Computed values

Calculations on Al1 As1 Ca2 Ge1 (P2_1/m, No. 11) with hybrid DFT (HSE06) yield a theoretical direct gap Eg^dir of 0.32 eV, a theoretical Eg (with SOC) of 0.30 eV and a theoretical direct band gap with SOC of 0.30 eV.
With hybrid DFT (HSE06), we obtain for Mg1 O8 Te3 (C2/c, No. 15) a theoretical direct gap Eg^dir of 3.64 eV, a theoretical Eg (with SOC) of 3.48 eV and a theoretical direct band gap with SOC of 3.60 eV.
Calculations on Mn(H2PO4)2·4H2O (P-1, No. 2) with hybrid DFT (HSE06) yield a theoretical direct gap Eg^dir of 5.49 eV.
With GW (G0W0 from r2SCAN), we obtain for O7 Sr2 Ta2 (Cmcm, No. 63) a theoretical direct gap Eg^dir of 5.09 eV, a QP weight at the VBM of 0.76, a quasi-particle pole strength at the conduction band bottom of 0.82, a theoretical Eg (with SOC) of 5.03 eV and a theoretical direct band gap with SOC of 5.05 eV. In experiments on it, the band gap is 4.6 eV and the band gap is 4.6 eV (powder).
With r2SCAN+U, we obtain for CuNiFe4O8 (C2/m) a theoretical direct gap Eg^dir of 1.57 eV.
With hybrid DFT (HSE06), we obtain for O7 V3 Zn1 (Pnma, No. 62) a theoretical direct gap Eg^dir of 3.39 eV.
With hybrid DFT (HSE06), we obtain for Ga1 N1 O1 Zn1 (P1, No. 1) a theoretical direct gap Eg^dir of 0.48 eV, a theoretical Eg (with SOC) of 0.48 eV and a theoretical direct band gap with SOC of 0.48 eV.
With hybrid DFT (HSE06), we obtain for Br5 Cs1 Pu2 (Immm, No. 71) a theoretical direct gap Eg^dir of 1.20 eV.
Calculations on Rb2CuCr4O14·2H2O (P-1, No. 2) with hybrid DFT (HSE06) yield a theoretical direct gap Eg^dir of 3.88 eV.
Calculations on Mo1 Te2 (Cmce, No. 64) with hybrid DFT (HSE06) yield a theoretical direct gap Eg^dir of 1.45 eV, a theoretical Eg (with SOC) of 1.22 eV and a theoretical direct band gap with SOC of 1.24 eV. Experiment gives Mo1 Te2 (P63/mmc) a smallest direct gap of 1.06 eV (spectroscopic ellipsometry) and a band gap of 1.0 eV (single crystal, resistivity versus temperature).
Calculations on orthorhombic Bi2SiO5 (Cmc2_1, No. 36) with GW (G0W0 from r2SCAN) yield a theoretical direct gap Eg^dir of 4.50 eV, a QP weight at the VBM of 0.78, a quasi-particle pole strength at the conduction band bottom of 0.84, a theoretical Eg (with SOC) of 4.19 eV and a theoretical direct band gap with SOC of 4.23 eV.
Calculations on N3 Rb3 Tc1 (P2_1/c, No. 14) with hybrid DFT (HSE06) yield a theoretical direct gap Eg^dir of 2.30 eV and a theoretical Eg (with SOC) of 2.24 eV.